Calculated properties

Formula; Symmetry; System; Functional; Remark; Result; experiment
Cu2RuSiSe4; I-42m; -; HSE06; the magnetic order is undecided; magnetic moment per atom 0.00 Bohr magnetons per atom; -
L12 Fe3Al; Pm-3m; interstitial H; r²SCAN; -; "single-atom hydrogen binding energy in the host 0.13 eV; volume occupied by a single inserted H atom 2.0 Å^3; H-induced change in net cell magnetic moment (one atom added) -0.14 μ_B; decrease in total magnetic moment on adding one H atom 0.14 μ_B"; -
CuNbO3; P-1; -; r²SCAN; -; bulk modulus B_0 75 GPa; -
siliceous ferrierite (SiO2); Immm; -; HSE06; -; calculated smallest direct band-gap energy E_g,dir 7.48 eV; SiO2 (P42/mnm): optical gap 8.75 eV (single crystal, 290 K, optical absorption threshold)
Hg11Te12; P-42m; -; a learned potential, on slabs that it relaxed and DFT didn't; -; "area-weighted surface energy of the Wulff shape (MLIP-relaxed slabs, no DFT relaxation) 0.19 J/m²; surface area share of the dominant form in the equilibrium morphology (slabs relaxed by ML potential, not DFT) 53 %; equilibrium morphology flatness from MLFF-optimised slabs without DFT re-optimisation 2.3; elongation of the Wulff construction from slabs optimized with a machine learning interatomic potential but not with DFT 1; Wulff particle sphericity Ψ (surface slabs relaxed by a machine-learning force field, not DFT) 0.81"; -
GeSi7; I-42m; -; HSE06; -; "calculated smallest direct band-gap energy E_g,dir 1.23 eV; calculated band gap with SOC 1.02 eV; density ρ 2.74 g/cm3; energy above the lowest-energy combination of other phases 6 meV/atom"; -
LiMg4AlV4O10; P-1; -; r²SCAN+U; -; "shear modulus μ 119 GPa; modulus of elasticity 289 GPa"; -
Sc4WRu5; P4/m; (120) surface; r²SCAN; -; γ_surf 2.39 J/m²; -
W10Ge10Si9(001) surface; Amm2; -; r²SCAN; -; "DFT-r2SCAN adsorption energy of atomic hydrogen -0.17 eV; DFT-r2SCAN adsorption energy of atomic chlorine -0.81 eV; difference in adsorption energies (H minus Cl) at the r²SCAN level 0.63 eV"; -
Hf2Nb2Si4Sb2TeS; P4mm; -; r²SCAN; -; "density ρ 7.78 g/cm3; E_coh per atom 5.25 eV/atom; density of states at the Fermi level 0.16 per eV per atom"; -
TaNb2Ge6; C222; -; r²SCAN; -; magnetic moment per atom 0.00 Bohr magnetons per atom; -
FeBeSi; I4mm; -; r²SCAN; -; V/N 9.5 A^3/atom; -
ThGe; P63/mmc; -; r²SCAN; -; "density ρ 8.99 g/cm3; energy above the lowest-energy combination of other phases 36 meV/atom; E_coh per atom 5.78 eV/atom; density of states at the Fermi level 0.23 per eV per atom"; ThGe (NaCl type, Fm-3m): density 9.15 g/cm³ (pycnometry)
HfTaN(001) surface; P4/nmm; -; RPBE; -; E_ads(O) from RPBE -0.16 eV; -
alpha-IrSn4; -; nonmagnetic calculation; r²SCAN; -; ΔH_f -0.17 eV/atom; -
Li2Sn3O7; C2; -; r²SCAN+rVV10; -; bulk modulus B_0 129 GPa; -
Al8CO4N4; P1; temperature: 1600; PET-MAD, by classical dynamics at 300 K; -; linear CTE at 300 K (MD, universal potential) 6.3 ppm/K; -
Rb2TlPt3Ir3B7N7Te12; P3; -; r²SCAN+rVV10; -; V/N 20.8 A^3/atom; -
SiTe2; I41/a; -; r²SCAN+rVV10; -; magnetic moment per atom 0.00 Bohr magnetons per atom; -
Sc8Zr4Co2RuSnSi2; Immm; -; r²SCAN; -; magnetic moment per atom 0.00 Bohr magnetons per atom; -
HgAl4; P21/m; -; r²SCAN; -; V/N 18.0 A^3/atom; -
VW2O6(110) surface; P42/mnm; -; r²SCAN; -; E_vac − E_F 4.46 eV; -
Ti2Mo3N6; P63/mcm; -; r²SCAN; -; "density ρ 6.95 g/cm3; energy above the lowest-energy combination of other phases 11 meV/atom; E_coh per atom 6.08 eV/atom; density of states at the Fermi level 0.53 per eV per atom"; -
GaVO4; C2/m; -; r²SCAN, Reuss's bound at 300 K; -; Reuss bulk modulus K_R at 300 K (r2SCAN) 134.6 GPa; -